Simulation summary

When a 2D form of ScGeBiSe₄ is calculated with HSE (remark: doubtful), the ionization energy is 6.64 eV.

When ScYAlN3 (space group I4mm) is calculated with SevenNet-0 (machine-learned potential), the enthalpy of formation is -1.43 eV per atom.

We ran GGA-PBE on CdPbS₂ (space group Pmn2₁) and found that its mass per unit volume is 5.856 g/cm3, its average nearest-neighbor distance is 2.630 Å, its lattice parameter a is 4.256 Å, its lattice parameter b is 10.81 Å and its mean distance between the S site and its first-shell neighbors is 2.921 Å.

We ran PET-OMat-S (machine-learned potential) on Sn₂CdCa (space group P4/mmm) (under biaxial strain of +2.4% in the (001) plane) and found that its lowest zone-center optical phonon frequency (negative if imaginary) is 36.80 cm⁻¹.

When CdZn₂Mg₃O₆ (space group Pm) (uniaxially strained by -0.8% along [010]) is calculated with GGA-PBEsol, the atomic volume is 12.5 Å^3/atom.

We ran revPBE on CoFeMn₂ (space group P4/mmm) (uniaxially strained by -1% along [001]) and found that its total density of states (TDOS) at E_F is 0.801 states/eV per atom, its mean carrier speed at the Fermi energy is 2.601 10⁵ m/s, its electron spin polarization in an energy window around E_F is 80.03 %, its maximum atom-resolved spin moment is 2.614 μ_B, its energy relative to the unstrained structure is 0.476 meV per atom and its σ_uniaxial (tensile > 0) is -1.410 GPa.

Experiment gives unstrained GaInP2 (alloy, F-43m) a band gap of 1.9 eV (295 K). When GaInP₂ (space group P3m1) (uniaxially strained by +3% along [112̄0]) is calculated with GW (G0W0 from PBE), the theoretical lowest direct bandgap is 1.100 eV.

When TiGe2O6 (space group C2) is calculated with GGA-PBE, the lattice parameter a is 9.664 Å, the lattice parameter b is 5.107 Å, the unit cell dimension c is 5.876 Å, the mass per unit volume is 3.313 g/cm3, the average nearest-neighbor distance is 1.767 Å and the angle β between the conventional lattice vectors a and c is 91.53 degrees.